According to DFT (PBE), Bi₂LuO₄Cl [#123] (under biaxial strain of -1.5% in the (001) plane) has a lattice constant a of 3.797 Å, a lattice constant c of 9.133 Å, a density of 8.731 g/cm³, a mean distance to the nearest neighbour of 2.384 Å, a shortest distance from Lu to its first shell of neighbours of 2.327 Å and a longest distance from Lu to its first shell of neighbours of 2.327 Å. Experiment gives unstrained Bi2LuO4Cl (P4/mmm) a = 3.823, c = 8.856 Å (diffraction). According to DFT (PBEsol), CdPbO2 [P4mm] (at 3 GPa) has a lattice constant a of 4.199 Å, a lattice constant c of 3.643 Å, a density of 9.090 g/cm³ and a mean distance to the nearest neighbour of 2.241 Å.